Simulation summary

Within MEAM (force field), FePt5 in P4/mmm is found to have a volume of 14.5 Å³ per atom.
Within DFT (r2SCAN), W3MoCr2 in P4/mmm, #123 is found to have a volume of 14.4 Å³ per atom.
Within MACE-MPA-0 (machine-learned potential), NiNbO4 in I41md, #109 is found to have a volume of 11.2 Å³ per atom.
Sc2Ni2GaSi in C2/m, #12 was studied in DFT (PBEsol), where its volume equals 14.3 Å³ per atom.
Within DFT (r2SCAN), Sc4Te3Se in C2/m, #12 is found to have a volume of 24.4 Å³ per atom.
Hf3ZrSe12 in Cm, #8 was studied in rVV10, where its volume equals 24.5 Å³ per atom.
Within DFT (r2SCAN), Y6AsBi3Sb2 in C2, #5 is found to have a volume of 29.8 Å³ per atom.
Within DFT (PBEsol), Ti3Ni4Zn in C2/m is found to have a volume of 12.7 Å³ per atom.
Cu2Si in P4/nmm, #129 was studied in PET-OMAD-S (machine-learned potential), where its volume equals 12.5 Å³ per atom.
Within r2SCAN+SOC, RuSn in Pm-3m, #221 is found to have a volume of 16.5 Å³ per atom.
Ir8Te5S7 in P1, #1 was studied in DFT (r2SCAN), where its volume equals 18.8 Å³ per atom.
In experiments on UBi (Fm-3m), the volume is 32.22 Å³/atom (diffraction). Within DFT (PBEsol), UBi in Fm-3m, #225 is found to have a volume of 30.4 Å³ per atom.
CaMg5Ga2 in Immm, #71 was studied in DFT (PBEsol), where its volume equals 22.6 Å³ per atom.
Within DFT (PBEsol), MgY2Zn4 in C2/m, #12 is found to have a volume of 19.4 Å³ per atom.
Within r2SCAN+rVV10, ZrCoC in P-62m, #189 is found to have a volume of 11.3 Å³ per atom.
Ag3Cu4 in R-3m, #166 was studied in DFT (r2SCAN), where its volume equals 14.1 Å³ per atom.